DFT results

orthorhombic SrZn2GaGe (Imm2)
functional: PBEsol
electron-phonon resistivity at 300 K: 17 micro-ohm cm

tetragonal Mo3Si4 (I4/mmm)
functional: r²SCAN
electron-phonon resistivity at 300 K: 37 micro-ohm cm

tetragonal TaSiAs (P4/nmm)
functional: r²SCAN
electron-phonon resistivity at 300 K: 42 micro-ohm cm
expt.: TaSiAs (P4/nmm): resistivity = 398 μΩ cm (nanostructure, 725 nm, 300 K, four-terminal resistance)

tetragonal Mg6SnAl (P4/mmm), on the lattice of Mg6GaAl
functional: PBEsol
electron-phonon resistivity at 300 K: 7 micro-ohm cm

RuCoGa2 (P4/mmm)
functional: r²SCAN
electron-phonon resistivity at 300 K: 5 micro-ohm cm

orthorhombic ordered BaSi0.5Ge0.5 (Amm2)
functional: PBEsol
remark: doubtful
electron-phonon resistivity at 300 K: 69 micro-ohm cm

hexagonal Ti4GaGeN2 (P-6m2)
functional: PBEsol
electron-phonon resistivity at 300 K: 22 micro-ohm cm

WMoRh6 (P-6m2)
functional: PBEsol
electron-phonon resistivity at 300 K: 19 micro-ohm cm

tetragonal Ru2CuAl3 (P4/mmm)
functional: PBEsol
electron-phonon resistivity at 300 K: 9 micro-ohm cm

SrLaAl2Si2 (P-3m1)
functional: PBEsol
electron-phonon resistivity at 300 K: 52 micro-ohm cm

tetragonal SrZn2AlGe (I4mm)
functional: PBEsol
electron-phonon resistivity at 300 K: 16 micro-ohm cm

tetragonal Ti2RhAl8 (P4/mmm)
functional: r²SCAN
electron-phonon resistivity at 300 K: 21 micro-ohm cm

Mg2HfZn6 (P6/mmm)
functional: r²SCAN
electron-phonon resistivity at 300 K: 28 micro-ohm cm

tetragonal ScTiAl6 (P4/mmm)
functional: PBEsol
electron-phonon resistivity at 300 K: 11 micro-ohm cm

In2AlNSb2 (P3m1)
functional: r²SCAN
remark: doubtful
electron-phonon resistivity at 300 K: 105 micro-ohm cm

tetragonal ordered HfZn0.5Cd0.5 (P4/mmm), on the lattice of Hf2ZnIn
functional: PBEsol
electron-phonon resistivity at 300 K: 26 micro-ohm cm

hexagonal Ta2Nb3CN4 (P-6m2)
functional: PBEsol
electron-phonon resistivity at 300 K: 23 micro-ohm cm

rhombohedral Pd2Si (R-3m)
functional: r²SCAN
electron-phonon resistivity at 300 K: 7 micro-ohm cm
expt.: Pd2Si (P-62m): resistivity = 30 μΩ cm (single crystal, high-purity bulk)

TaWC (Cm)
functional: r²SCAN
electron-phonon resistivity at 300 K: 37 micro-ohm cm

tetragonal Cu2GaZn3 (P-4m2), on the lattice of Cu2GaAl3
functional: PBEsol
electron-phonon resistivity at 300 K: 7 micro-ohm cm

tetragonal Sc3TiIr4 (P4/mmm)
functional: r²SCAN
electron-phonon resistivity at 300 K: 14 micro-ohm cm

tetragonal LaHf2Zn (P4/mmm)
functional: r²SCAN
electron-phonon resistivity at 300 K: 45 micro-ohm cm

Ti2RuZn (P4/mmm)
functional: r²SCAN
electron-phonon resistivity at 300 K: 24 micro-ohm cm

orthorhombic Ti3InN (Pmmm)
functional: PBEsol
electron-phonon resistivity at 300 K: 60 micro-ohm cm